Computed values

Formula & Space group & Case & experiment & Functional & Remark & Formation energy from the elements [eV per atom] \\
\hline
HfV3O8 & P-4m2 & - & - & PW91 & - & -2.71 \\
Pt$_3$Ni$_3$As$_2$ & P$\bar{4}$m2, no. 115 & - & - & PET-OMat-S (machine-learned potential) & - & -0.05 \\
TiMoN$_2$ & P$\bar{6}$m2, no. 187 & - & - & RPBE & - & -0.73 \\
spinel zinc rhodium oxide & - & - & - & DFT (LDA) & doubtful: it includes the strain energy of another functional's geometry & -1.36 \\
VSnS$_4$ & Cmmm, no. 65 & - & - & SevenNet-0 (machine-learned potential) & - & -0.41 \\
CsMnTiF$_6$ & Imma, no. 74 & - & - & PBE+U & - & -3.34 \\
GaAl$_3$PAs$_3$ & Pm, no. 6 & - & - & DFT (PBEsol) & - & -0.43 \\
Gd$_2$Pd$_2$Cd & P4/mbm, no. 127 & - & - & PBE+U & - & -0.75 \\
HfZr3WC5 & R3m & - & - & PET-OMAD-S (machine-learned potential) & - & -0.77 \\
L10 NiZn & - & - & - & DFT (PBE) & - & -0.25 \\
Ti$_2$PtNiGe$_2$ & P$\bar{4}$m2, no. 115 & - & - & SevenNet-l3i5+D3(BJ) (machine-learned potential) & - & -0.81 \\
Sb$_2$Te$_2$S & R3m, no. 160 & - & - & r2SCAN+rVV10 & doubtful: it includes the strain energy of another functional's geometry & -0.15 \\
Zr$_5$CN$_4$ & R$\bar{3}$m, no. 166 & - & - & RPBE & - & -1.63 \\
Nb$_2$Ru$_3$Ag & R$\bar{3}$m, no. 166 & - & - & DFT (PBE) & - & 0.27 \\
CsHgSb & P63/mmc & - & - & DFT (LDA) & - & -0.43 \\
CoPd$_4$Ga$_2$ & Pnma, no. 62 & - & - & DFT (PBE) & - & -0.39 \\
Mo$_4$RuCo & R$\bar{3}$m, no. 166 & - & - & DFT (r2SCAN) & doubtful: it includes the strain energy of another functional's geometry & 0.73 \\
WPb$_2$ & P6$_4$22, no. 181 & - & - & DFT (PBE) & - & 1.06 \\
Li$_2$Fe$_3$B$_2$ & Pbam, no. 55 & - & - & DFT (PBE) & - & -0.11 \\
ordered SnSe$_{0.75}$Te$_{0.25}$ & P4mm, no. 99 & - & - & SevenNet-0 (machine-learned potential) & doubtful: it includes the strain energy of another functional's geometry & -0.40 \\
BeCd$_3$Zn$_3$Se$_7$ & R3m, no. 160 & - & - & DFT (PBEsol) & - & -0.58 \\
ordered Zr$_{0.5}$Ti$_{0.5}$O$_2$ & C2/m, no. 12 & - & ZrTiO4 (orthorhombic alpha-PbO2 type, disordered, Pbcn): formation enthalpy = -2015 kJ/mol (powder, 298 K, oxide-melt solution calorimetry with tabulated oxide enthalpies) & MACE-MPA-0 (machine-learned potential) & - & -3.33 \\
PtPdS$_4$ & P2/m, no. 10 & - & - & DFT (LDA) & doubtful: it includes the strain energy of another functional's geometry & -0.46 \\
MgAl & Imma, no. 74 & - & - & MACE-MPA-0 (machine-learned potential) & - & 0.02 \\
In$_8$WSSe$_6$ & P3m1, no. 156 & - & - & r2SCAN+rVV10 & - & -0.33 \\
InGaAlAs$_3$ & P3m1, no. 156 & - & - & MACE-MPA-0 (machine-learned potential) & - & -0.33 \\
Ti$_8$Mo$_4$CN$_3$ & P$\bar{3}$m1, no. 164 & - & - & PET-OMAD-S (machine-learned potential) & - & -0.82 \\
MnCo2NiAl4 & Cmmm & Cmmm order with 43% unlike pairs & - & WC & doubtful: it includes the strain energy of another functional's geometry & -0.50 \\
HfPtP$_2$Cl$_2$ & P2/m, no. 10 & - & - & DFT (r2SCAN) & - & -0.58 \\
Cs$_4$ZrGeCl$_{12}$ & R$\bar{3}$m, no. 166 & - & - & DFT (LDA) & doubtful: it includes the strain energy of another functional's geometry & -1.94 \\
In$_3$PAs$_2$ & P3m1, no. 156 & - & - & PBE+D3(BJ) & - & -0.19 \\
ordered Zr$_{0.5}$Ti$_{0.5}$N & P$\bar{6}$m2, no. 187 & initial symmetry P$\bar{6}$m2 & - & WC & doubtful: it includes the strain energy of another functional's geometry & -1.81 \\